crystal  symmetry  case  theory  remark  theoretical direct gap E_g,dir [eV]  measured
pyrite-type ruthenium disulfide  -  (001) face, 11.2 Å thick film  HSE06  -  2.125  bulk RuS2 (Pa-3): smallest direct gap 1.85 eV
Li2NbO6Ta  R-3, rhombohedral  (11-20) face, 5.2 Å thick film  PBEsol  -  3.357  -
aluminum antimonide (AlSb)  -  (110) face, 6.6 Å thick film  PBE  doubtful: the gap is so narrow that the bands may be crossed or inverted  0.472  bulk AlSb (zincblende, F-43m): smallest direct gap 2.32 eV (77 K, optical)
α-quartz silica  -  (0001) face, 5.5 Å thick film  PBE  -  3.474  bulk SiO2 (P42/mnm): optical gap 8.75 eV (single crystal, 290 K, optical absorption threshold)
GeO4Sn  P21/c, monoclinic  -  HSE06@PBE  -  2.438  -
LuTlPI  R3m  sheet, 3 layers  HSE06@PBE  -  1.936  -
In2AlSb2As  Imm2  (100) surface, 4.4 Å film  PBEsol  -  1.266  -
strontium sulfite (SrSO3)  P21/m, monoclinic  -  AM05  -  4.386  -
gallium(II) sulfide (GaS)  P-6m2, hexagonal  -  revPBE  -  1.887  GaS (P63/mmc): smallest direct gap 2.8 eV (298 K, approximate one-photon absorption edge)
chalcopyrite silver gallium sulfide  I-42d, tetragonal  (110) face, 8.2 Å thick film  PBE0@PBE  -  3.693  bulk AgGaS2 (chalcopyrite, I-42d): band gap 2.55 eV
CdPbSSe  R3m, rhombohedral  (11-20) face, 8.2 Å thick film  PBEsol  -  1.599  -
HfSnS4  Imma  (110) surface, 5.1 Å film  r2SCAN  -  1.645  -
AlAs2In2Sb  P3m1, trigonal  (11-20) face, 4.4 Å thick film  PBE+D3(BJ)  -  1.586  -
2H-aluminum phosphide  -  (10-10) face, 6.7 Å thick film  PBEsol  -  2.039  bulk AlP (zincblende, F-43m): smallest direct gap 3.62 eV (298 K)
monoclinic indium monoselenide  C2/m, monoclinic  -  HSE06@PBE  -  1.588  InSe (layered): smallest direct gap 1.42 eV (optical)
AlAs2Br2Nb  Pm, monoclinic  2D sheet, 1-layer  HSE06@PBE  -  1.367  -
boron nitride (BN)  P-6m2, hexagonal  2D sheet, 1-layer  HSE06  -  6.107  BN (hexagonal layered, P63/mmc): smallest direct gap 6.36 eV (film, 300 K, photocurrent excitation spectroscopy)
orthorhombic barium bromide  Pnma, orthorhombic  (001) face, 4.9 Å thick film  PBEsol+D3(BJ)  -  5.532  -
silver pertechnetate (AgTcO4)  I41/a, tetragonal  -  rSCAN  -  1.443  -
Nb2S5  C2, monoclinic  (100) face, 7.8 Å thick film  HSE06+D3(BJ)  -  1.842  -
ClGePSn  Pmn21, orthorhombic  2D sheet, 1-layer  HSE06@PBE  -  1.839  -
BaNCSCl  P21/m  (010) surface, 9.1 Å film  r2SCAN  -  4.488  -
MoSSe  P-3m1  sheet, 1 layer  vdW-DF-cx  -  1.607  -
Al2Ga3P5  Cm, monoclinic  (010) face, 7.7 Å thick film  PBE  -  1.575  -